DFT results

In experiments on InKSe2 (C2/c), the volume is 31.17 Å³/atom (diffraction). r²SCAN+rVV10 gives InKSe2 (I-42d) an atomic volume of 31.5 A^3/atom.